Within r2SCAN+rVV10, BiLi7S2 (space group #109) is found to have a calculated Eg^dir of 2.75 eV.
the (1-10) Mo2V2O11 surface (space group #1) was studied in band alignment in G0W0 (on r2SCAN's bands), where its E_vac − E_VBM at the G0W0 level equals 8.84 eV and its E_vac − E_CBM (G0W0, most stable face) equals 6.08 eV.
Zr2LiN3 (space group #164) was studied in r2SCAN meta-GGA, where its ΔHf equals -1.66 eV atom⁻¹.
Within an estimate of Ce³⁺'s light (PBEsol ΔSCF and a learned potential's force constants, scaled to measurement), LaBO3 (space group #15) is found to have an estimated photon energy of 5d → 4f emission from trivalent cerium of 3.46 eV.
Within r2SCAN meta-GGA, Re5In3Rb2O20 (space group #82) is found to have a ρ of 5.41 g/cm^3, an energy above the convex hull of competing phases of 117 meV/atom and an atomization energy per atom of 5.21 eV atom⁻¹.
Within HSE06 hybrid DFT, Zn2HgSi8P2 (space group #164) is found to have a calculated Eg^dir of 1.55 eV.
Within r2SCAN meta-GGA, Dy2O3 (space group #166) is found to have a ΔHf of -3.71 eV atom⁻¹. Experiment gives Dy2O3 (cubic, Ia-3) a formation enthalpy of -1865.2 kJ/mol (298 K).
Within r2SCAN meta-GGA, the (010) surface of Re2GaAlSi2 (space group Pmma) (remark: may be polar) is found to have an E_surf of 2.28 J/m^2.
Within r2SCAN meta-GGA, AlMgRbP2 (space group #14) is found to have a ΔHf of -0.81 eV atom⁻¹.
La4Bi2MgO4 (space group I4/mmm) was studied in HSE06 with spin-orbit coupling, where its calculated band gap equals 0.05 eV.
The (11-2) surface of Ni3Pt7 (space group C2/m) was studied in r2SCAN meta-GGA, where its E_surf equals 1.69 J/m^2.
Within G0W0 with spin-orbit coupling, SnGaInZnN4 (space group #82) is found to have a calculated band gap of 1.29 eV.